First-principles data

crystal & symmetry & system & experiment & theory & remark & result \\
\hline
sillenite Bi12GeO20 & - & - & a = 10.146 Å (cubic, 298 K) & r²SCAN & - & unit cell dimension a 10.197 Å \\
OsAl2 & I4/mmm & on the r2SCAN structure & - & RPA & - & crystal cohesive energy 5.63 eV per atom \\
stibnite Sb2S3 & Pnma & on the r2SCAN+rVV10 structure & smallest direct gap 1.72 eV (single crystal, direct, optical absorption) & G₀W₀@r²SCAN & - & calculated Eg (direct) 2.07 eV \\
Ga2Na2GeS6 & Fdd2 & - & volume 23.31 Å³/atom (293 K, diffraction) & OFR2 & - & volume per atom 23 A^3/atom \\
YAg2 & I4/mmm & - & formation enthalpy -79.8 kJ/mol (high-temperature direct synthesis calorimetry) & LAK & - & ΔHf -0.2 eV per atom \\
SnTl2S3 & C2/m & - & - & OFR2 & - & ΔHf -0.4 eV per atom \\
rock-salt CrN & Fm-3m & - & ordered moment 2.4 μB (for Cr, in the orthorhombic phase below the Néel point, by neutron diffraction) & BLYP & - & Cr spin magnetic moment ms 2.13 Bohr magnetons \\
Heusler Rh2CuSn & Fm-3m & - & - & vdW-DF3-opt2 & - & ΔHf -0.3 eV per atom \\
Nb2K3AsSe11 & Cc & - & - & PBE+D3 & - & unit cell dimension a 14.822 Å; b 12.737 Å; cell parameter along the c axis 9.801 Å; lattice parameter β 100.17 deg \\
NbIr & P4/mmm & - & Young's modulus 268 GPa (L1_0) & OFR2 & - & isotropic shear modulus 110 GPa; isotropic modulus of elasticity E 292 GPa; ν (polycrystalline) 0.326; elastic tensor component C11 459 GPa; elastic tensor component C12 153 GPa; elastic tensor component C13 206 GPa \\
FeSb2O4 & P42/mbc & - & - & GGA-PBE & the highest polar mode's & TO(Γ) frequency 651 1/cm \\
CaCu5-type LaNi5 & P6/mmm & - & volume 14.46 Å³/atom (diffraction) & r²SCAN+D3 & - & volume per atom 14 A^3/atom \\
thortveitite-type Mn2P2O7 & - & - & refractive index 1.695 (at 589 nm) & LDA & of the electrons alone, at long wavelengths & n 1.93; double refraction 0.0795 \\
SrGeO3 & Pm-3m & - & - & vdW-DF2 & - & isotropic shear modulus 103 GPa; isotropic modulus of elasticity E 245 GPa; ν (polycrystalline) 0.195; elastic tensor component C11 236 GPa; elastic tensor component C12 82.5 GPa; elastic tensor component C13 82.5 GPa \\
Mg2Ca & P63/mmc & - & volume 28.74 Å³/atom (293 K, diffraction) & OFR2 & - & volume per atom 27 A^3/atom \\
TiOCl & Pmmn & - & a = 3.361, b = 3.786, c = 8.045 Å (diffraction, on the paper's own axes) & r²SCANh & - & unit cell dimension a 3.398 Å; b 3.764 Å; cell parameter along the c axis 8.290 Å \\